Calculations on Ge3 N8 Si3 in #174 (+0.8% biaxial strain parallel to (11-20)) with PET-OMat-S (machine-learned potential) yield a volume of 12 Å³/atom.

Calculations on Fe1 Li1 O8 S2 in #12 (pressure: 4 GPa) with MACE-MPA-0 (machine-learned potential) yield a volume of 11 Å³/atom.

With r2SCAN+rVV10, we obtain for Ta3W2C5 in R-3m a volume of 11 Å³/atom.

With PBE, we obtain for C3 Hf1 Zr2 in #139 a volume of 13 Å³/atom.

With AM05, we obtain for Co1 Ge1 Pt1 Si1 in #11 a volume of 14 Å³/atom.

With PBE, we obtain for TiPdSi in F222 a volume of 15 Å³/atom.

When ZnO (P63mc) is measured, the volume is 11.90 Å³/atom (298 K, diffraction). With MACE-MPA-0+D3(BJ) (machine-learned potential), we obtain for zinc(II) oxide in #194 a volume of 14 Å³/atom.

With LDA, we obtain for In2 P1 Sb1 in #8 (-1.5% biaxial strain parallel to (001)) a volume of 23 Å³/atom.